{"compound": "LaNiIn6 intermetallic", "space_group": "P4/mmm", "method": "DFT (r2SCAN)", "mean atomic volume [Å³/atom]": 24}
{"compound": "silver nickel vanadium selenide (AgNi2VSe4)", "space_group": "P-42m", "method": "DFT (r2SCAN)", "mean atomic volume [Å³/atom]": 23}
{"compound": "Ta2FeCo3 intermetallic", "space_group": "R-3m", "method": "DFT (r2SCAN)", "mean atomic volume [Å³/atom]": 13}
{"compound": "Ag6TeS2", "space_group": "C2/m", "method": "r2SCAN+rVV10", "mean atomic volume [Å³/atom]": 24}
{"compound": "C12H10Li2O6", "space_group": "C2/c", "method": "r2SCAN+rVV10", "mean atomic volume [Å³/atom]": 10}
{"compound": "Zr2Ni2In intermetallic", "space_group": "P4/mbm", "method": "DFT (r2SCAN)", "mean atomic volume [Å³/atom]": 17}
{"compound": "Y5Cu4Au intermetallic", "space_group": "P4/mmm", "method": "DFT (r2SCAN)", "mean atomic volume [Å³/atom]": 21}
{"compound": "Cs2TiPo3O12", "space_group": "R-3m", "method": "DFT (r2SCAN)", "mean atomic volume [Å³/atom]": 16}
{"compound": "cesium holmium erbium sulfide (Cs3HoEr2S6)", "space_group": "C2/m", "method": "r2SCAN+rVV10", "mean atomic volume [Å³/atom]": 28}
{"compound": "francium palladium oxide (Fr2PdO2)", "space_group": "Immm", "method": "DFT (r2SCAN)", "mean atomic volume [Å³/atom]": 22}
{"compound": "Rb2FeIF6", "space_group": "I4/mmm", "method": "r2SCAN+U", "mean atomic volume [Å³/atom]": 21}
{"compound": "Sr2CaAg3 intermetallic", "space_group": "P-3m1", "method": "DFT (r2SCAN)", "mean atomic volume [Å³/atom]": 28}
{"compound": "LaPS", "space_group": "Pnma", "method": "DFT (r2SCAN)", "mean atomic volume [Å³/atom]": 23}
{"compound": "DyHCl2", "space_group": "P63/mmc", "method": "r2SCAN+rVV10", "mean atomic volume [Å³/atom]": 19}
{"compound": "zeta-V4C3", "method": "DFT (r2SCAN)", "mean atomic volume [Å³/atom]": 10}
{"compound": "cerium praseodymium nitride (Ce3Pr5N8)", "space_group": "R-3m", "method": "DFT (r2SCAN)", "mean atomic volume [Å³/atom]": 17}
{"compound": "TlAl3S5", "space_group": "C2/m", "method": "DFT (r2SCAN)", "mean atomic volume [Å³/atom]": 20}
{"compound": "calcium hafnium niobium nitride (Ca3HfNb3N8)", "space_group": "R-3m", "method": "DFT (r2SCAN)", "mean atomic volume [Å³/atom]": 13}
{"compound": "Pd6Ge2Si", "space_group": "P-62m", "method": "DFT (r2SCAN)", "mean atomic volume [Å³/atom]": 15}
{"compound": "La2RhGa intermetallic", "space_group": "P21/m", "method": "DFT (r2SCAN)", "mean atomic volume [Å³/atom]": 26}
{"compound": "Ag3MnI2Cl6", "space_group": "C2/m", "method": "r2SCAN+U+rVV10", "mean atomic volume [Å³/atom]": 25}
{"compound": "WRhIr intermetallic", "space_group": "P21/m", "method": "DFT (r2SCAN)", "mean atomic volume [Å³/atom]": 14}
{"compound": "InPO4·H2O", "space_group": "P-1", "measured": "volume = 10.28 Å³/atom (diffraction)", "method": "DFT (r2SCAN)", "mean atomic volume [Å³/atom]": 10}
{"compound": "CaAg4Au4 intermetallic", "space_group": "I4/mmm", "method": "DFT (r2SCAN)", "mean atomic volume [Å³/atom]": 18}